First-principles data

With PBE, we obtain for strontium hafnate in R3m, no. 160 a density of 7.278 g/cm³, a lattice constant a of 5.864 Å, a lattice constant c of 7.219 Å and a mean distance from the Hf site to its 6 nearest neighbours of 2.079 Å. Experiment gives SrHfO3 (orthorhombic perovskite, Pnma) a density of 7.6 g/cm³.
With PBE, we obtain for calcium zirconate in I4/mcm, no. 140 a density of 4.426 g/cm³, a mean distance to the nearest neighbour of 2.171 Å, a lattice constant a of 5.701 Å, a lattice constant c of 8.280 Å and a shortest distance from Zr to another atom of 2.070 Å. As measured, CaZrO3 (perovskite type, Pnma) has a density of 4.621 g/cm³ (X-ray cell volume).
With PBEsol, we obtain for BaCaCu2Si2 in Pmm2 a density of 4.491 g/cm³, a mean distance to the nearest neighbour of 2.630 Å, a lattice constant a of 4.041 Å, a lattice constant b of 4.633 Å, a lattice constant c of 7.123 Å and a mean distance from the Cu site to its 3 nearest neighbours of 2.354 Å.
Calculations on ordered In0.75Ga0.25As0.5P0.5 in R3m, no. 160 with PBE yield a density of 4.887 g/cm³, a mean distance to the nearest neighbour of 2.544 Å, a lattice constant a of 4.216 Å, a lattice constant c of 41.45 Å and a mean distance from the P site to its 4 nearest neighbours of 2.538 Å.
With r²SCAN, we obtain for ordered HfSn0.5Si0.5O4 in Cmmm, no. 65 a density of 7.864 g/cm³ and a mean distance to the nearest neighbour of 1.911 Å.
Calculations on rutile NiF2 in P42/mnm with PBEsol yield a density of 4.925 g/cm³, a mean distance to the nearest neighbour of 1.981 Å, a lattice constant a of 4.630 Å, a lattice constant c of 3.042 Å and a mean distance from the Ni site to its 6 nearest neighbours of 1.991 Å. In experiments on NiF2 (P42/mnm), the density is 4.72 g/cm³ (pycnometry in benzene) and a = 4.65, c = 3.083 Å (rutile).
With PBE, we obtain for zinc tin nitride in P-4m2, no. 115 a density of 6.329 g/cm³ and a mean distance to the nearest neighbour of 2.076 Å.
Calculations on L21 MnFe2Al with PBE yield a density of 6.996 g/cm³, a mean distance to the nearest neighbour of 2.462 Å, a lattice constant a of 5.686 Å and a mean distance from the Mn site to its 8 nearest neighbours of 2.462 Å. Measurements on it find a = 5.816 Å (experiment).
With PBE, we obtain for indium gallium aluminum nitride (InGaAlN3) in P3m1, no. 156 a density of 5.502 g/cm³, a mean distance to the nearest neighbour of 1.962 Å, a lattice constant a of 3.297 Å, a lattice constant c of 16.26 Å and a mean distance from the In site to its 4 nearest neighbours of 2.128 Å.
Calculations on AlSb in Cmcm with PBEsol yield a density of 5.373 g/cm³, a mean distance to the nearest neighbour of 2.804 Å, a lattice constant a of 5.609 Å, a lattice constant b of 6.316 Å, a lattice constant c of 5.189 Å and a shortest distance from Al to another atom of 2.804 Å. Experiment gives AlSb (F-43m) a density of 4218 kg/m³, or 4.218 g/cm³ (298 K).
Calculations on Nb3CB2 in Amm2, no. 38 with r²SCAN yield a density of 7.119 g/cm³, a mean distance to the nearest neighbour of 1.963 Å, a lattice constant a of 6.588 Å, a lattice constant b of 7.722 Å, a lattice constant c of 5.728 Å and a mean distance from the Nb site to its first shell of neighbours of 2.362 Å.
Calculations on ordered SnTiS0.5Se3.5 in P3m1, no. 156 with rev-vdW-DF2 yield a density of 5.347 g/cm³, a mean distance to the nearest neighbour of 2.627 Å, a lattice constant a of 3.691 Å, a lattice constant c of 24.16 Å and a mean distance from the Ti site to its 6 nearest neighbours of 2.569 Å.
Calculations on CNb2 in P-3m1, no. 164 with PBEsol yield a density of 7.938 g/cm³, a mean distance to the nearest neighbour of 2.180 Å, a lattice constant a of 3.109 Å, a lattice constant c of 4.944 Å and a mean distance from the Nb site to its 3 nearest neighbours of 2.180 Å. In the lab, CNb2 (P-3m1) shows a density of 7.85 g/cm³ (Mo2C type, x-ray) and a = 3.128, c = 4.974 Å (Mo2C type, pseudohexagonal).
Calculations on intermetallic Cr3Mn3Bi2 in P-6m2, no. 187 with PBE yield a density of 9.732 g/cm³, a mean distance to the nearest neighbour of 2.490 Å, a lattice constant a of 5.751 Å and a lattice constant c of 4.402 Å.
With PBE, we obtain for HfSiGe2 in P3m1 a density of 5.720 g/cm³, a mean distance to the nearest neighbour of 2.491 Å, a lattice constant a of 4.070 Å, a lattice constant c of 7.118 Å and a mean distance from the Hf site to its 4 nearest neighbours of 2.646 Å.
Calculations on barium lead titanium oxide (BaPbTi2O6) in P4/mmm, no. 123 with PBEsol yield a density of 7.208 g/cm³, a mean distance to the nearest neighbour of 2.132 Å, a lattice constant a of 3.955 Å, a lattice constant c of 7.897 Å and a mean distance from the Ti site to its 6 nearest neighbours of 1.976 Å.